{"compound": "intermetallic Ta3VNb2Ru2", "space_group": "Fmmm", "method": "r2SCAN", "volume [Å³/atom]": 16.1}
{"compound": "KBrI2", "space_group": "P6_3/mmc", "method": "PBEsol", "volume [Å³/atom]": 56.8}
{"compound": "intermetallic MnCoAl4", "space_group": "P4/mmm", "method": "r2SCAN", "volume [Å³/atom]": 12.8}
{"compound": "NbTiGe2", "space_group": "P2/m", "method": "PET-OMat-S (machine-learned potential)", "volume [Å³/atom]": 16.7}
{"compound": "AuInTe4 (gold indium telluride)", "space_group": "C2/m", "method": "PET-OMat-S (machine-learned potential)", "volume [Å³/atom]": 30.9}
{"compound": "LaInF6", "space_group": "Fm-3m", "system": "+2% biaxial strain in the (001) plane", "method": "HSE06", "volume [Å³/atom]": 22.2}
{"compound": "antiperovskite Co3InN", "method": "HSE06", "remark": "doubtful", "volume [Å³/atom]": 11.1}
{"compound": "intermetallic ScRhGaAl4", "space_group": "P4/mmm", "method": "HSEsol+SOC", "volume [Å³/atom]": 16.4}
{"compound": "Cu3PSe4", "space_group": "P-43m", "lab value": "Cu3PSe4 (Pmn21): volume 20.39 Å³/atom (diffraction)", "method": "SevenNet-l3i5 (machine-learned potential)", "volume [Å³/atom]": 21.0}
{"compound": "TiGe2", "space_group": "P6222", "lab value": "TiGe2 (Fddd): volume 15.97 Å³/atom (diffraction)", "method": "SevenNet-l3i5 (machine-learned potential)", "volume [Å³/atom]": 16.2}
{"compound": "GeTiO3", "space_group": "P2_1/m", "method": "rVV10", "volume [Å³/atom]": 13.9}
{"compound": "LuFBr2", "space_group": "Immm", "method": "HSE06+D3(BJ)", "volume [Å³/atom]": 26.7}